First-principles data

Crystal	Symmetry	Theory	Remark	Result	observed
rhombohedral Ho(IO3)3	R-3	hybrid DFT (HSE06)	4f levels left out	computed smallest direct gap 5.49 eV	-
triclinic Sn2(PO4)(OH)	P1	r2SCAN+rVV10	-	computed smallest direct gap 3.12 eV	-
orthorhombic Cs2SnSb2	Ibam	hybrid DFT (HSE06)	-	computed smallest direct gap 1.40 eV	-
triclinic YP8I3	P-1	hybrid DFT (HSE06)	-	computed smallest direct gap 0.72 eV; computed Eg (with SOC) 0.70 eV	-
triclinic In2(NO2)Cl5	P1	hybrid DFT (HSE06)	-	computed smallest direct gap 4.52 eV	-
tetragonal Cr2TcAlSi5	I4mm	DFT (r2SCAN)	-	computed smallest direct gap 0.11 eV	-
orthorhombic PbIBr (lead bromoiodide)	Pnma	hybrid DFT (HSE06)	-	computed smallest direct gap 3.45 eV	-
monoclinic RbZnPO4 (rubidium zinc phosphate)	P2_1	hybrid DFT (HSE06)	-	computed smallest direct gap 5.74 eV	-
elpasolite Rb2KGaF6	Fm-3m	hybrid DFT (HSE06)	-	computed smallest direct gap 8.59 eV	-
triclinic La2Zr3O9	P-1	DFT (r2SCAN)	-	computed smallest direct gap 4.32 eV	-
tetragonal ThGeSiN4	I-4	hybrid DFT (HSE06)	-	computed smallest direct gap 4.53 eV	-
KTaO3	Pm-3m	hybrid DFT (HSE06)	-	computed smallest direct gap 4.25 eV	smallest direct gap 4.35 eV (single crystal, spectroscopic ellipsometry)
cubic Rb4(N3)3I	Im-3	hybrid DFT (HSE06)	-	computed smallest direct gap 5.47 eV	-
tetragonal BiSBr (bismuth thiobromide)	P4/nmm	hybrid DFT (HSE06)	-	computed smallest direct gap 1.26 eV	BiSBr (Pnma): smallest direct gap 2.03 eV (film, photothermal deflection spectroscopy)
rhombohedral Sn3S2Cl2	R-3m	hybrid DFT (HSE06)	-	computed smallest direct gap 0.86 eV	-
trigonal TlP2N3F2	P321	hybrid DFT (HSE06)	-	computed smallest direct gap 5.72 eV	-